r²SCAN gives monoclinic CaO$_2$ (space group C2/c) a K$_0$ of 103 GPa. r²SCAN gives orthorhombic GaZn$_3$Li (space group Cmcm) a K$_0$ of 64 GPa. GGA-PBEsol predicts that Er3CuAl3Ge2 (space group P-62m) has a K$_0$ of 94 GPa. r2SCAN+rVV10 gives monoclinic ScGe$_3$Te$_6$ (space group P2$_1$/m) a K$_0$ of 25 GPa. r²SCAN predicts that rhombohedral Al$_8$C$_3$N$_4$ (space group R-3m) has a K$_0$ of 184 GPa. r²SCAN predicts that orthorhombic FeMnZr (space group Amm2) has a K$_0$ of 107 GPa. r²SCAN gives orthorhombic In$_3$CuP$_2$Te$_2$ (space group Cmm2) a K$_0$ of 56 GPa. As measured, WZnO4 (P2/c) has a bulk modulus of 145 GPa (wolframite, powder, high-pressure x-ray diffraction). GGA-PBEsol gives sanmartinite (WZnO$_4$) a K$_0$ of 157 GPa. r2SCAN+rVV10 predicts that CaBi2 (space group C2/m) has a K$_0$ of 33 GPa. r²SCAN gives monoclinic PdLaNaO$_3$ (space group C2/m) a K$_0$ of 83 GPa. r2SCAN+rVV10 gives tetragonal Sr$_2$GeSiAs$_4$ (space group I-4) a K$_0$ of 50 GPa. r2SCAN+rVV10 predicts that cubic ZnCa$_3$O (space group Pm-3m) has a K$_0$ of 53 GPa. r²SCAN gives orthorhombic TaTi$_4$ZrN$_8$ (space group Amm2) a K$_0$ of 274 GPa. r²SCAN predicts that pyrochlore Ir$_2$In$_2$O$_7$ has a K$_0$ of 217 GPa. r²SCAN gives monoclinic Al$_5$Sb$_3$Te$_3$ (space group Cm) a K$_0$ of 40 GPa. r²SCAN predicts that cubic Fe$_2$Sc (space group Fd-3m) has a K$_0$ of 113 GPa. r²SCAN predicts that ZnInAlTe4 (space group I-4) has a K$_0$ of 31 GPa. r²SCAN gives trigonal Ti$_3$Hf$_2$N$_4$ (space group P-3m1) a K$_0$ of 242 GPa. DFT-LDA predicts that B2 RhY (space group Pm-3m) has a K$_0$ of 133 GPa. r²SCAN gives rhombohedral CuBa$_2$O$_2$Br (space group R-3m) a K$_0$ of 45 GPa. r²SCAN predicts that monoclinic CdMg$_2$Te$_3$ (space group Cc) has a K$_0$ of 39 GPa. r²SCAN gives orthorhombic PtSr$_2$As$_2$ (space group Cmc2$_1$) a K$_0$ of 61 GPa. r2SCAN+U predicts that monoclinic CrSnP$_2$O$_8$ (space group P2$_1$/m) has a K$_0$ of 42 GPa. r²SCAN predicts that Dy3OsSi3 (space group C2/m) has a K$_0$ of 110 GPa. r²SCAN predicts that rhombohedral YSb$_3$Te$_6$ (space group R3m) has a K$_0$ of 23 GPa. r2SCAN+rVV10 gives IrCuAl2 (space group P4/mmm) a K$_0$ of 190 GPa. r2SCAN+D4 gives monoclinic TiTeSe (space group P2$_1$/m) a K$_0$ of 26 GPa. r2SCAN+rVV10 predicts that Zn(N3)2 (space group P21/c) has a K$_0$ of 29 GPa. r²SCAN predicts that orthorhombic MoTi$_{15}$Pb$_{16}$O$_{48}$ (space group Fmm2) has a K$_0$ of 73 GPa. r²SCAN predicts that Zr6Ni16Ge7 (space group Fm-3m) has a K$_0$ of 190 GPa. r2SCAN+rVV10 predicts that cubic La$_3$NI$_3$ (space group I4$_1$32) has a K$_0$ of 49 GPa. r²SCAN gives orthorhombic Zn$_3$Pt$_2$Sr$_3$ (space group Cmcm) a K$_0$ of 48 GPa.